formula  space group  case  method  mean atomic volume [Å^3/atom]  observed
AgPd$_{3}$  Pm$\bar{3}$m, no. 221  (001) in-plane biaxial strain of -2.25%  EAM (force field)  15.0  -
SnMgTe$_{2}$  R$\bar{3}$m, no. 166  pressurized to 1 GPa  PET-OMAD-S (machine-learned potential)  27.8  -
La2InGa3Al4  Amm2  +0.8% uniaxial strain along [001]  HSE06 hybrid DFT  21.4  -
6H-SiC  P6$_{3}$mc, no. 186  -  r²SCAN+D4  10.3  volume 10.36 Å³/atom (6-layer polytype, diffraction)
Al$_{3}$GaP$_{3}$Sb  Pmm2, no. 25  -  DFT-LDA  21.8  -
BiPb$_{2}$SbSe$_{5}$  Cm, no. 8  -  MS-B86bl  31.1  -
CdPb$_{3}$Te$_{4}$  Cmmm, no. 65  -  PET-MAD-S 1.6 (machine-learned potential)  33.3  -
Ba$_{2}$GeTe$_{4}$  P2$_{1}$/m, no. 11  -  r2SCAN meta-GGA  38.9  -
NiIr$_{4}$  R$\bar{3}$m, no. 166  (0001) in-plane biaxial strain of -1%  PET-OMat-S (machine-learned potential)  13.7  -
Ga$_{3}$InAsSb$_{3}$  Cm, no. 8  pressurized to 3 GPa  PET-MAD-S 1.6 (machine-learned potential)  22.4  -
B1 MgSe  -  +2.4% uniaxial deformation along [001]  PBEsol+D3  20.6  -
K$_{2}$FCl  R$\bar{3}$m, no. 166  -  DFT-LDA  22.1  -
ZrTiTe4  C2/m  at 2 GPa  rVV10  28.2  -
Al$_{2}$Ga$_{3}$Sb$_{5}$  I$\bar{4}$m2, no. 119  -  DFT-LDA  28.0  -
ZnHg$_{3}$CdS$_{5}$  R3m, no. 160  -  HSE06 hybrid DFT  24.6  -
ScCsSe$_{2}$  C2/c, no. 15  -  DFT (PBEsol)  37.4  -
Pt$_{3}$NiNb$_{2}$  C2, no. 5  -  DFT (PBEsol)  14.9  -
P$_{2}$S$_{3}$  P$\bar{1}$, no. 2  -  DFT-LDA  21.1  -
Sn$_{2}$ScY  Pm, no. 6  -  PET-MAD-S 1.6 (machine-learned potential)  25.9  -
MgAgAs-type NiLuSb  -  -  DFT (PBEsol)  19.6  volume 20.04 Å³/atom (diffraction)
LuLa$_{3}$O$_{6}$  P3m1, no. 156  pressurized to 15 GPa  DFT-LDA  13.4  -
L12 Rh$_{3}$Ta  -  -  sX-LDA  13.9  volume 14.38 Å³/atom (diffraction)
BiBaAsB$_{2}$O$_{7}$  R3, no. 146  -  r²SCAN+D3(BJ)-ATM  13.4  -
Sb$_{3}$AlN$_{3}$P  P3m1, no. 156  -  PBE0  18.7  -